Computed values

## triclinic KSe3Sn in P-1, no. 2
r²SCAN results
theoretical density: 4.069 g/cm³
mean nearest-neighbour (NN) spacing: 2.680 angstrom
cell parameter a: 6.991 angstrom
cell length b: 7.056 angstrom
lattice parameter c: 8.110 angstrom
mean shortest distance from Se to any other atom: 2.500 angstrom

## orthorhombic Cu3Pt2Y in Imm2, no. 44
r²SCAN results
theoretical density: 11.73 g/cm³
mean nearest-neighbour (NN) spacing: 2.581 angstrom
cell parameter a: 4.814 angstrom
cell length b: 5.459 angstrom
lattice parameter c: 7.216 angstrom
d_avg (Cu site to first-shell neighbours): 2.819 angstrom

## cubic Mo5V3 in Im-3m, no. 229
r²SCAN results
theoretical density: 8.925 g/cm³
mean nearest-neighbour (NN) spacing: 2.674 angstrom
cell parameter a: 6.174 angstrom
avg. NN distance at the V site (8 neighbors): 2.674 angstrom

## Ta2Pd in I4/mmm
r²SCAN results
theoretical density: 15.46 g/cm³
mean nearest-neighbour (NN) spacing: 2.812 angstrom
cell parameter a: 2.812 angstrom
lattice parameter c: 12.73 angstrom
avg. NN distance at the Ta site (14 neighbors): 3.045 angstrom

## trigonal BiBrTe in P3m1, no. 156
r2SCAN+D3(BJ) results
theoretical density: 6.553 g/cm³
mean nearest-neighbour (NN) spacing: 3.049 angstrom
cell parameter a: 4.288 angstrom
lattice parameter c: 6.629 angstrom
avg. NN distance at the Bi site (6 neighbors): 3.063 angstrom
experiment: density = 6.65 g/cm³ (experimental density), a = 4.23 Å (CdI2 type (C6))

## monoclinic Ag2AlAu2 in C2/m, no. 12
GGA-PBEsol results
theoretical density: 12.91 g/cm³
mean nearest-neighbour (NN) spacing: 2.722 angstrom
cell parameter a: 8.735 angstrom
cell length b: 4.016 angstrom
lattice parameter c: 6.152 angstrom
lattice angle β of the conventional cell: 130.6 degrees

## Cd5S3Te2 in R3m
r²SCAN results
theoretical density: 5.220 g/cm³
mean nearest-neighbour (NN) spacing: 2.619 angstrom
cell parameter a: 4.344 angstrom
lattice parameter c: 53.35 angstrom
avg. NN distance at the Cd site (4 neighbors): 2.669 angstrom

## CsCl-type AlPd, +1.2% (001) biaxial strain
r²SCAN results
remark: doubtful: the k-mesh, or the interpolation on it, may be too coarse
theoretical density: 7.759 g/cm³
mean nearest-neighbour (NN) spacing: 2.647 angstrom
shortest Pd–X distance (X in the first shell): 2.647 angstrom
distance from palladium to the furthest atom in its first coordination sphere: 2.647 angstrom
out-of-plane strain normal to (001): -1.901 %
experiment: unstrained AlPd (cubic, Pm-3m): density = 7.812 g/cm³ (phase stable above 1128 K, X-ray)

## M'-lutetium tantalate in P2/c, no. 13
r²SCAN results
theoretical density: 9.772 g/cm³
mean nearest-neighbour (NN) spacing: 1.966 angstrom
cell parameter a: 5.055 angstrom
cell length b: 5.425 angstrom
lattice parameter c: 5.233 angstrom
lattice angle β of the conventional cell: 96.06 degrees
experiment: a = 5.237, b = 5.424, c = 5.058 Å (M'-type fergusonite, P2/a, ceramic, P2/a setting, powder XRD, on the paper's own axes); LuTaO4 (phase not stated): density = 9.75 g/cm³

## trigonal AsBiO6Sr in P312, no. 149
r²SCAN results
theoretical density: 6.060 g/cm³
mean nearest-neighbour (NN) spacing: 1.957 angstrom
cell parameter a: 5.243 angstrom
lattice parameter c: 5.381 angstrom
average nearest-neighbor distance around Bi (CN = 6): 2.101 angstrom
average nearest-neighbor distance around As (CN = 6): 1.852 angstrom

## tetragonal AlHfPd2 in I4/mmm, no. 139
GGA-PBEsol results
theoretical density: 10.87 g/cm³
mean nearest-neighbour (NN) spacing: 2.749 angstrom
cell parameter a: 4.500 angstrom
lattice parameter c: 6.313 angstrom
minimum pair distance r_min around Pd sites: 2.749 angstrom

## orthorhombic Cd2MgSeTe2 in Imm2, no. 44
r²SCAN results
theoretical density: 5.001 g/cm³
mean nearest-neighbour (NN) spacing: 2.725 angstrom
cell parameter a: 4.521 angstrom
cell length b: 4.531 angstrom
lattice parameter c: 18.91 angstrom
avg. NN distance at the Mg site (4 neighbors): 2.699 angstrom